Computed values

At the LDA+SOC level, HfFeBC in P4/nmm (remark: not the ground state) shows a computed band gap of 0.00 eV.
At the DFT (PBEsol) level, Mg2Pb3S3Se2 in R-3m shows a mean electron mass of 0.27 electron masses.
At the HSEsol level, Be3Cd3SeTe5 in P3m1 shows a computed smallest direct gap of 1.482 eV and a hole mass (harmonic mean over directions) of 0.381 m_e.
According to HSE06 hybrid DFT, Mg6SnSiO2 in P4/mmm has a computed band gap of 0.00 eV.
At the SOGGA11 level, Sr3MgFe2O9 in P-3m1 (-4.5% biaxial strain in the (0001) plane) (remark: doubtful) shows a mean electron mass of 2.00 electron masses.
At the HSE06 hybrid DFT level, ZrNbV2N4 in P4/mmm shows a largest spin moment on one atom of 1.956 μB.
According to rev-vdW-DF2, Mo2SSe3 in P1 has an energy relative to the Pm order of 19.97 meV/atom.
At the rev-vdW-DF2 level, Ge5SiC4 in R3m shows an energy of formation of 0.53 eV per atom.
According to AM05, RbMg4Sb3 in P4/mmm (-1% uniaxial strain along [001]) has a volume of 30.9 Å³ per atom.
According to HSE06+D3, C4S6 in P2_1/c has a computed band gap of 2.54 eV.
According to PET-OMat-S (machine-learned potential), MgNiC2 in P4/nmm has a shear modulus (Hill average) of 54.91 GPa, a Young's modulus (Hill average) of 145.1 GPa, an elastic constant C11 of 237.9 GPa, an elastic constant C12 of 81.65 GPa, an elastic constant C13 of 79.64 GPa and an elastic constant C33 of 260.7 GPa.
According to r²SCAN+SOC, In4NP3 in P3m1 has a volume of 23.1 Å³ per atom.
At the OFR2 level, 2H-TaS2 (+2.4% uniaxial strain along [1-100], other dimensions held) shows a density of states within about 0.2 eV of the Fermi level of 0.822 states/eV per atom.
At the DFT (PBEsol) level, tetragonal BaTiO3 in P4mm (-2.4% uniaxial strain along [110]) shows a lattice constant a of 3.917 Å, a density of 6.162 g/cm³, a mean distance to the nearest neighbour of 2.069 Å, a shortest distance from Ti to its first shell of neighbours of 1.839 Å and a mean transverse strain of 0.876 %. When unstrained BaTiO3 (P4mm) is measured, the density is 5.9 g/cm³ (single crystal, given as specific gravity). When unstrained BaTiO3 (tetragonal perovskite, P4mm) is measured, a = 3.995, c = 4.033 Å (powder, XRD Rietveld refinement).
At the rSCAN level, InAl3P3Sb in Pmm2 (+2% uniaxial strain along [001], other dimensions held) shows a mean electron mass of 0.31 electron masses.
According to HSE06 hybrid DFT, ilmenite-type LiNbO3 (+1.8% shear strain between [1-100] and [0001]) has a computed smallest direct gap of 5.606 eV, an energy relative to the unstrained cell of 0.201 meV/atom and a shear stress of 0.316 GPa. When unstrained LiNbO3 (R3c) is measured, the smallest direct gap is 4.3 eV (single crystal, 298 K, direct transition).